Calculated properties

## tetragonal Ni$_{15}$Sn$_{4}$Sb (P4/mmm)
DFT-r2SCAN results
lattice constant a: 3.688 Å
lattice constant c: 18.43 Å

## orthorhombic MoRh$_{2}$Ni (Amm2)
DFT-r2SCAN results
lattice constant a: 4.261 Å
lattice constant b: 5.383 Å
lattice constant c: 9.274 Å
density: 11.25 g/cm³
mean distance to the nearest neighbour: 2.613 Å
mean distance from Ni to its 12 nearest neighbours: 2.653 Å

## tetragonal TiW$_{2}$Re$_{4}$ (I4mm)
DFT-r2SCAN results
lattice constant a: 3.103 Å
lattice constant c: 22.17 Å
density: 18.05 g/cm³
mean distance to the nearest neighbour: 2.667 Å
mean distance from Ti to its 8 nearest neighbours: 2.714 Å

## trigonal PdNiIn$_{3}$ (P-3m1)
DFT-r2SCAN results
lattice constant a: 4.470 Å
lattice constant c: 10.87 Å
density: 8.997 g/cm³
mean distance to the nearest neighbour: 2.649 Å
shortest distance between two atoms: 2.584 Å

## tetragonal Nb$_{4}$Mo$_{3}$Cr (P4/mmm), point defect Zr$_\text{Nb}$ (8-fold site), 1 in 16
DFT-r2SCAN results
lattice constant a: 3.196 Å
lattice constant c: 12.77 Å
mean distance from the doped site to its 8 nearest neighbours: 2.812 Å
change in volume per atom: 0.582 %

## orthorhombic La$_{5}$Ni$_{2}$Sb (Fmmm)
DFT-PBEsol results
lattice constant a: 11.27 Å
lattice constant b: 11.29 Å
lattice constant c: 13.46 Å

## TiMoAl4 (I-4m2), W substituting for Mo, 1 in 4
DFT-r2SCAN results
lattice constant a: 3.907 Å
lattice constant c: 24.02 Å
mean distance from the doped site to its 12 nearest neighbours: 2.788 Å
change in volume per atom: -0.045 %

## PtMn (P4/mmm), Ru substituting for Mn, 1 in 16
DFT-PBEsol results
remark: doubtful: the run may have ended in a false, metastable or unconverged electronic or spin state
lattice constant a: 2.730 Å
lattice constant c: 3.728 Å

## orthorhombic Hf$_{4}$Al$_{3}$ (Cmmm)
DFT-r2SCAN results
lattice constant a: 5.325 Å
lattice constant b: 9.224 Å
lattice constant c: 5.405 Å

## tetragonal ScPd$_{2}$Ni (P4/mmm), point defect Cu$_\text{Ni}$, 25% Cu
DFT-PBEsol results
lattice constant a: 3.912 Å
lattice constant c: 3.764 Å
mean distance from the doped site to its 12 nearest neighbours: 2.743 Å
change in volume per atom: 0.461 %

## hexagonal Zr$_{2}$NiZn$_{3}$ (P6$_{3}$/mmc), point defect W$_\text{Zr}$, 1 in 12
DFT-r2SCAN results
lattice constant a: 5.095 Å
lattice constant c: 8.239 Å
mean distance from the doped site to its 16 nearest neighbours: 2.969 Å
change in volume per atom: -1.363 %

## monoclinic Mo$_{2}$As$_{3}$ (C2/m)
DFT-r2SCAN results
lattice constant a: 13.41 Å
lattice constant b: 3.275 Å
lattice constant c: 9.664 Å
density: 7.936 g/cm³
mean distance to the nearest neighbour: 2.509 Å
β of the conventional cell: 124.7 °
experiment: b = 3.235, c = 9.643 Å (quoted from ICSD 43184, on the paper's own axes)